We ran GGA-PBEsol on rhombohedral HgIn [R-3m] (-1.5% biaxial strain in the (0001) plane) and found that its electronic density of states near the Fermi level (within about 0.2 eV) is 0.442 states/eV per atom and its mean Fermi velocity ⟨vF⟩ is 12.10 10⁵ m/s. We ran SevenNet-0 (machine-learned potential) on orthorhombic CrCl₂ (chromium(II) chloride) [Pnn2] (-2.4% biaxial strain in the (001) plane) and found that its mean atomic volume is 24 A^3/atom. As measured, unstrained CrCl2 (Pnnm) has a volume of 23.00 Å³/atom (diffraction). We ran SevenNet-l3i5+D3(BJ) (machine-learned potential) on rhombohedral ordered K₀.₅Na₀.₅O₄I [R-3m] and found that its formation energy is -0.8 eV per atom. When trigonal ZrMoN₂ [P3m1] is calculated with GGA-PBE (remark: doubtful: it includes the strain energy of another functional's geometry), the formation energy is -0.6 eV per atom. When ScIrSi3 [I4mm] is calculated with DFT-LDA (remark: doubtful: it includes the strain energy of another functional's geometry), the formation energy is -0.7 eV per atom. When tetragonal Li₃Ag₂ [P4/mmm] is calculated with SCAN, the mean atomic volume is 16 A^3/atom. When orthorhombic NbMo [Cmm2] (-1% biaxial strain in the (001) plane) is calculated with r2SCAN meta-GGA, the a is 3.182 angstrom, the lattice parameter b is 4.537 angstrom, the c is 13.75 angstrom, the D_calc is 9.477 g/cm^3, the avg. NN distance rNN is 2.744 angstrom and the shortest Mo–X distance (X in the first shell) is 2.691 angstrom. We ran GGA-PBEsol on rhombohedral GaScO₃ [R3c] and found that its calculated band gap is 3.9 eV. We ran GGA-PBEsol on tetragonal ordered In₀.₂₅Ga₀.₅Al₀.₂₅P [P-4m2] (+3% uniaxial strain along [001]) and found that its mean transverse strain ε_trans is -0.954 %. When orthorhombic CdSnCu₂O₄ [Imm2] is calculated with MACE-MPA-0 (machine-learned potential) (remark: not the ground state), the formation energy is -0.8 eV per atom. We ran r2SCAN meta-GGA on hexagonal Gd₂Au₂GaP [P-6m2] and found that its mean atomic volume is 21 A^3/atom. When rhombohedral YGaN₂ [R-3m] is calculated with B3LYP, the calculated min. direct gap is 3.539 eV.